## RbSr₁₀SnSb₉ (Cc, #9)
Boltzmann equation in r²SCAN+rVV10 results
wave-like tunneling fraction of the lattice thermal conductivity at room temperature from r2SCAN with van der Waals corrections: 41 %
mean phonon Γ/ω (r2SCAN+vdW, 300 K): 2.7 %

## Nb19Ge5 (Pmmm), (102) surface
r²SCAN results
surface energy γ: 2.2 J/m²

## orthorhombic β-lithium metaaluminate
r²SCAN results
phononic thermal conductivity κ_ph parallel to the crystallographic a axis at room temperature from the BTE at the r2SCAN level: 25.76 W/(m K)
BTE-calculated b-direction phonon thermal conductivity κ_ph at room temperature in r2SCAN: 24.91 W/(m K)
lattice thermal conductivity along [001] at room temperature obtained by solving the BTE with r2SCAN force constants: 27.36 W/(m K)
thermal-conductivity-weighted median phonon mean free path at room temperature from r2SCAN BTE calculations: 53.6 nm
average lattice thermal conductivity κ_L at room temperature without isotope scattering (Boltzmann transport equation, r2SCAN): 26.44 W/(m K)
r2SCAN BTE 4ph share of heat-carrying phonon scattering at room temperature: 4.3 %
experiment: LiAlO2 (P41212): thermal conductivity = 13.5 W/(m K) (300 K, experimental value quoted from Ortiz et al.)

## CuCoO₂ delafossite, temperature: 300
r²SCAN+U results
c-axis lattice thermal conductivity at room temperature from the Boltzmann transport equation with r2SCAN+U: 114.23 W/(m K)

## Cu₂BeTiSe₄ (P4̄2m, #111), temperature: 300
Boltzmann equation in PET-MAD, on a structure that the potential relaxed and DFT didn't results
fractional contribution of the wave-like channel to κ_ph at room temperature from the BTE using a machine-learning potential (MLP): 1.01 %
relative weight of the four-phonon channel in the scattering of phonons that carry heat, from MLIP-based Boltzmann transport at room temperature: 12.0 %
mean free path above which phonons carry half of the heat at room temperature (Boltzmann transport, machine-learned potential): 87.0 nm
aa component of the lattice thermal conductivity tensor at room temperature (phonon Boltzmann equation, ML interatomic potential): 5.25 W/(m K)
bb component of the lattice thermal conductivity tensor at room temperature (BTE with MLIP force constants): 5.25 W/(m K)
κ_ph ∥ c (300 K, BTE, ML potential): 6.81 W/(m K)

## LiTi₃S₄ (P3̄m1, #164)
r²SCAN results
site magnetic moment (max.): 0.58 μB
μ_0M: 0.00 T
unsigned degree of spin polarisation at E_F: 0.00 %
energy gain of the FM state over the most stable alternative spin configuration: -6 meV per magnetic atom

## KSc(CN₂)₂ (Pbcn, #60)
r²SCAN results
magnetic moment per atom: 0.0 μ_B/atom

## Be₁₅Cr₂O₁₈ (P3̄1m, #162)
r²SCAN+U results
remark: the magnetic order is undecided
magnetic moment per atom: 0.0 μ_B/atom

## Tl2InGaTe4 (P42/mcm)
r²SCAN+rVV10 results
magnetic moment per atom: 0.0 μ_B/atom

## PbSc₃Te₆ (C2/m, #12)
r²SCAN results
density: 5.35 g cm⁻³
signed distance to the hull of all other phases (positive above): 103 meV per atom
cohesion energy: 3.92 eV/atom

## Cr₃TcB₈ (Pm, #6)
GGA-PBEsol results
density: 5.94 g cm⁻³
signed distance to the hull of all other phases (positive above): 33 meV per atom
D(E_F): 0.30 per eV per atom

## Sr₃W₂O₉ (C2/c, #15)
r²SCANh results
high-frequency dielectric constant ε_∞: 4.11
frequency of the lowest-lying optic mode at the zone centre: 32 cm^-1
ω_max(Γ) with LO–TO splitting: 916 cm^-1

## (101)-oriented LaYTi₂O₅S₂ surface (I4mm, #107)
r²SCAN results
surface energy γ: 1.0 J/m²

## Na₄PoO₅ (P1̄, #2)
r²SCAN, averaged at 300 K, over all directions results
avg. m_h*: 18.14 m_e

## La4InAl3N8 (P3121)
HSE results
bandgap calculated with spin–orbit coupling (SOC): 3.49 eV
density: 5.89 g cm⁻³
signed distance to the hull of all other phases (positive above): 53 meV per atom

## Be₆BC₂ (Immm, #71)
r²SCAN results
cell volume per atom: 7 Å3/atom